First-principles data

| Formula | Symmetry | Method | Remark | top zone-centre optical mode [cm-1] | measured |
|---|---|---|---|---|---|
| CsCl-type cesium iodide | - | LAK | without LO-TO splitting | 61 | highest zone-centre phonon 63.71 cm⁻¹ (measured phonon dispersion) |
| ferroelectric sodium nitrite | - | PBE0 | without LO-TO splitting | 1429 | highest zone-centre phonon 1327 cm⁻¹ (powder, Raman) |
| nickel tungstate | P2/c, #13 | DFT-PBE | without LO-TO splitting | 815 | highest zone-centre phonon 887 cm⁻¹ (powder, Raman scattering) |
| CrBr3 | R-3 | DFT (r2SCAN) | without LO-TO splitting | 302 | highest zone-centre phonon 278 cm⁻¹ (rhombohedral BiI3 type, single crystal, Raman spectroscopy) |
| cubic zirconia | Fm-3m, #225 | MS2 | without LO-TO splitting | 569 | ZrO2 (monoclinic, P21/c): highest zone-centre phonon 757 cm⁻¹ (highest Raman-active mode, Raman spectroscopy) |
| antimonselite (antimony selenide) | - | DFT-PBEsol | without LO-TO splitting | 215 | highest zone-centre phonon 213.3 cm⁻¹ (orthorhombic Pbnm, single crystal, Raman spectroscopy) |
| zincblende gallium phosphide | F-43m, #216 | RPBE | without LO-TO splitting | 336 | highest zone-centre phonon 365 cm⁻¹ (zincblende, quoted experimental phonon frequency) |
| rocksalt magnesium oxide | - | MS2 | without LO-TO splitting | 399 | highest zone-centre phonon 396.5 cm⁻¹ (rocksalt, single crystal, 295 K, infrared reflectance) |
| perovskite potassium cobalt fluoride | - | vdW-DF2 | without LO-TO splitting | 393 | highest zone-centre phonon 422.9 cm⁻¹ (infrared reflectivity fit) |
| zinc-blende InSb | F-43m | B3LYP | without LO-TO splitting | 166 | highest zone-centre phonon 184.8 cm⁻¹ |
| NdVO4 | I41/amd | hybrid DFT (HSE06) | without LO-TO splitting | 922 | highest zone-centre phonon 871.1 cm⁻¹ (Raman) |
| hcp zinc | - | DFT-PBE | without LO-TO splitting | 132 | highest zone-centre phonon 4.57 THz (hcp, 80 K, Γ3+ mode) |